Computed values

At the DFT-HSE06 level, Ru2Ge3 in R-3c (+0.5% biaxial strain in the (10-10) plane) shows a V/N of 16.8 Å³/atom. In experiments on unstrained Ru2Ge3 (Pbcn), the volume is 15.11 Å³/atom (diffraction).
At the rev-vdW-DF2 level, Ti2Ta2Nb2C3 in C2/m (+1.5% biaxial strain in the (001) plane) shows an electronic DOS in a window of about ±0.2 eV centered on the Fermi energy of 0.597 states/eV per atom, a total energy per atom referenced to zero strain of 7.715 meV/atom and a mean in-plane normal stress in the tension-positive convention of 5.434 GPa.
According to DFT-HSE06, C5RuSe5 in C2/c, No. 15 (under 8 GPa) has a calculated Eg^dir of 1.142 eV and a hole conductivity effective mass (directional harmonic mean) of 0.842 mₑ.
According to DFT-HSE06, In2Te in Cmcm, No. 63 (under 1 GPa) has an electronic DOS in a window of about ±0.2 eV centered on the Fermi energy of 0.273 states/eV per atom.
At the MACE-MPA-0 (machine-learned potential) level, Ni6CrSi in P4/mmm, No. 123 shows a modulus of rigidity (Hill average) of 97.60 GPa, an aggregate Young's modulus Y (VRH) of 251.8 GPa, a c11 of 292.2 GPa, a c12 of 149.3 GPa, a c13 of 159.8 GPa and a c33 of 276.9 GPa.
At the SCAN level, NaIF in I4/mmm, No. 139 shows a hole conductivity effective mass (directional harmonic mean) of 0.810 mₑ.
At the optB86b-vdW level, NaCl-type MoN shows a V/N of 10.1 Å³/atom. Experimentally, MoN (P63mc) has a volume of 10.01 Å³/atom (diffraction).
According to mBEEF, SnFe4Ti3 in P4/mmm, No. 123 (in the unit cell of Ti3Fe4Ga) has a 589 nm reflectivity of 55.28 %, an index of refraction at 589 nm of 5.335, an Im(ñ) at 589 nm of 2.754, an index of refraction at 193 nm of 1.321 and an Im(ñ) at 193 nm of 2.567.
According to MS-B86bl, NaLu2NbO6 in R3 (R3 order with 12% unlike pairs) (remark: doubtful: it includes the strain energy of another functional's geometry) has an E − E(R3 order, 100% unlike pairs) of 115.4 meV/atom.
At the DFT-PBEsol level, Be2BO3H in R-3c, No. 167 (under biaxial strain of +3% in the (0001) plane) shows an electron band mass of 1.89 mₑ.
At the optB88-vdW level, Ti2Se3 in R-3m shows an electronic DOS in a window of about ±0.2 eV centered on the Fermi energy of 1.097 states/eV per atom.
According to DFT-PBEsol, SrCrF6 in R-3m has a bulk modulus B0 of 64 GPa.
According to DFT-PBEsol, Al2Ga5As4P3 in R3m, No. 160 has an enthalpy of formation of -0.38 eV atom⁻¹.
According to PET-OMat-S (machine-learned potential), Al4NiSc2Ge2 in I4/mmm, No. 139 has a bulk modulus B0 of 91 GPa.
According to rMS-RPBEl, V4WC5 in P3m1, No. 156 has an enthalpy of formation of 0.04 eV atom⁻¹.
According to PET-OMat-S (machine-learned potential), TlCoRhTi in I-4m2, No. 119 has an enthalpy of formation of -0.15 eV atom⁻¹.